Simulation summary

Calculations on a neutral Ti vacancy in HfZr$_{3}$Ti$_{2}$N$_{6}$ in P$\bar{3}$m1 (48-site supercell) with DFT-PBEsol yield an average DOS within approximately ±0.4 eV of the Fermi level of 0.320 states/eV per atom.
With PBE+D3(BJ), we obtain for Cr replacing Ta in TaWS$_{2}$Se$_{2}$ in P3m1 (1 in every 4 substituted) an average DOS within approximately ±0.4 eV of the Fermi level of 0.281 states/eV per atom, a spin polarization P close to the Fermi level of -27.36 %, a cell spin magnetic moment of 1.805 μB and a maximum local spin moment of 1.533 μB.
Experimentally, Cr2Se3 (R-3) has an ordered moment of 2.6 μB (for Cr, 6.5 K, quoted from the magnetic structure study of Adachi et al.). Calculations on rhombohedral chromium sesquiselenide in R$\bar{3}$ with revPBE yield an average DOS within approximately ±0.4 eV of the Fermi level of 0.291 states/eV per atom, a spin polarization P close to the Fermi level of 94.73 % and a maximum local spin moment of 3.225 μB.
Calculations on Ti4CN in F222 with AM05 yield an average DOS within approximately ±0.4 eV of the Fermi level of 0.574 states/eV per atom.
Calculations on Ag replacing Ni in Fe$_{2}$CoNi$_{2}$ in I4/mmm (1 in every 10 substituted) with DFT-PBEsol yield an average DOS within approximately ±0.4 eV of the Fermi level of 1.115 states/eV per atom, a spin polarization P close to the Fermi level of -29.90 %, a cell spin magnetic moment of 37.5 μB and a maximum local spin moment of 2.519 μB.
Calculations on La-123 (LaBCO) with DFT-PBE (remark: doubtful) yield an average DOS within approximately ±0.4 eV of the Fermi level of 0.380 states/eV per atom.
With SCAN, we obtain for Sc replacing Zr in ZrNbC$_{2}$ in R$\bar{3}$m (with 25% scandium) an average DOS within approximately ±0.4 eV of the Fermi level of 0.283 states/eV per atom.
With DFT-r2SCAN, we obtain for Hf2CoPt3Si4 in Cm an average DOS within approximately ±0.4 eV of the Fermi level of 0.480 states/eV per atom.
With DFT-r2SCAN, we obtain for TiSn$_{3}$S$_{4}$TeSe$_{3}$ in R3m an average DOS within approximately ±0.4 eV of the Fermi level of 0.244 states/eV per atom.
Calculations on PdNiGeSi in P2$_{1}$ with r2SCAN+rVV10 yield an average DOS within approximately ±0.4 eV of the Fermi level of 0.321 states/eV per atom.
Calculations on Nb$_{2}$CS$_{2}$ in R$\bar{3}$m with r2SCAN+rVV10 yield an average DOS within approximately ±0.4 eV of the Fermi level of 0.285 states/eV per atom.
With revPBE, we obtain for TiMoN$_{2}$ in P3m1 an average DOS within approximately ±0.4 eV of the Fermi level of 0.508 states/eV per atom and a maximum local spin moment of 0.004 μB.